tetragonal Rb2TeO2F4 (I4/m), -2.25% uniaxial strain along [100] by PBEsol -> calculated smallest direct gap 3.203 eV
trigonal Mg3Hg5S7Se (P3m1), on the lattice of Cd3Hg5S7Se by B3LYP -> calculated smallest direct gap 0.781 eV
rhombohedral Ga4Al3P6As (R3m) by HSE06 -> calculated smallest direct gap 2.511 eV
trigonal PbMg2S3 (lead magnesium sulfide) (P3m1) by HSE06 -> calculated smallest direct gap 2.368 eV, hole mass (harmonic mean over directions) 1.143 m_e
C10H6B2F4N4 (C2/m) by HSE06+D3(BJ) -> calculated smallest direct gap 5.069 eV
trigonal Rb2NaCoH6 (rubidium sodium cobalt hydride) (P-3m1), +1.2% shear strain between [0001] and [1-100] by DD-r2SCANH -> calculated smallest direct gap 6.430 eV, median energy of the optical transitions 12.08 eV
Rb3NbO4 (I-42m) by HSE06 -> calculated smallest direct gap 4.766 eV, shear modulus (Hill average) 9.34 GPa, Young's modulus (Hill average) 25.38 GPa, elastic constant C11 41.14 GPa, elastic constant C12 22.60 GPa, elastic constant C13 25.89 GPa
orthorhombic AgGaO2 (silver gallium oxide) (Pna21), -0.5% biaxial strain in the (100) plane by HSE06 -> calculated smallest direct gap 1.916 eV, median energy of the optical transitions 8.940 eV [measured: unstrained AgGaO2 (Pna21): band gap 2.19 eV (powder)]
triclinic C54H58Si2 (P-1) by r2SCAN+D3(BJ) -> calculated smallest direct gap 0.805 eV
rhombohedral AlSBr (R3m) by r2SCAN0 -> calculated smallest direct gap 4.829 eV
monoclinic K2H2Te (C2/c) by HSE06 -> calculated smallest direct gap 4.098 eV, shear modulus (Hill average) 4.88 GPa, Young's modulus (Hill average) 13.10 GPa, Poisson's ratio (Hill average) 0.341, longitudinal speed of sound in a polycrystal 2.858 km/s, transverse speed of sound in a polycrystal 1.403 km/s
rhombohedral Ga4Al3NP6 (R3m) by HSE06 -> calculated smallest direct gap 1.222 eV
monoclinic C8H6S2 (P21/c), +1.2% shear strain between [001] and [010] by HSE06+D3(BJ) -> calculated smallest direct gap 3.511 eV, energy relative to the unstrained cell 0.039 meV/atom, shear stress 0.073 GPa
C2H8N4O3 (P21/c) by vdW-DF-C09 -> calculated smallest direct gap 5.371 eV
rhombohedral RbK2Cu3P2 (rubidium potassium copper phosphide) (R-3m), +2.25% uniaxial strain along [11-20], other dimensions held by PBE0 -> calculated smallest direct gap 2.796 eV, energy relative to the unstrained cell 1.588 meV/atom, uniaxial stress, positive in tension 0.899 GPa
calcite-type InBO3, -2% uniaxial strain along [1-100] by PBEsol -> calculated smallest direct gap 3.393 eV
monoclinic Y2GaAlN4 (yttrium gallium aluminum nitride) (C2/m), -0.5% uniaxial strain along [010] by HSE06 -> calculated smallest direct gap 2.778 eV, energy relative to the unstrained cell 0.123 meV/atom, uniaxial stress, positive in tension -0.678 GPa
rhombohedral Pb4CdS2Se3 (R3m), at 2 GPa by r2SCANh (remark: doubtful) -> calculated smallest direct gap 0.995 eV
tetragonal BeCaO2 (beryllium calcium oxide) (I-42d), +1.5% biaxial strain in the (001) plane by revTPSS -> calculated smallest direct gap 4.698 eV
C5H4Br2OS2 (C2/c) by vdW-DF-cx -> calculated smallest direct gap 2.503 eV
C8H8I4 (P21/c), +3% uniaxial strain along [010], other dimensions held by HSE06+D3(BJ) -> calculated smallest direct gap 3.607 eV, hole mass (harmonic mean over directions) 1.303 m_e
BeZn2Te3 (Cmc21) by LDA -> calculated smallest direct gap 1.799 eV
orthorhombic Pb2Mg6Se4Te3S (Fmm2), -1% biaxial strain in the (001) plane by GLLB-SC -> calculated smallest direct gap 2.690 eV
rhombohedral Cu2NbVO6 (copper niobium vanadium oxide) (R3), -3% uniaxial strain along [0001] by HSE06 -> calculated smallest direct gap 1.907 eV, energy relative to the unstrained cell 4.003 meV/atom, uniaxial stress, positive in tension -3.501 GPa